First-principles data

When wurtzite GaAs in P63mc (-1% biaxial strain in the (10-10) plane) is calculated with Tersoff (force field) (remark: without LO-TO splitting), the highest optical phonon frequency at Γ is 355 1/cm. In the lab, GaAs (P63mc) shows a highest zone-centre phonon of 267 cm⁻¹ (nanostructure, Raman scattering at room temperature).
We ran PBEsol on LiAu$_2$ in P-3m1, No. 164 (+1.2% biaxial strain in the (0001) plane) (remark: without LO-TO splitting) and found that its highest optical phonon frequency at Γ is 404 1/cm.